Calculated properties

crystal; symmetry; case; experiment; method; volume [Å³/atom]
zinc-blende BP; F-43m; -1.5% biaxial strain in the (111) plane; unstrained BP (F-43m): volume = 11.68 Å³/atom (diffraction); r2SCAN meta-GGA; 11.4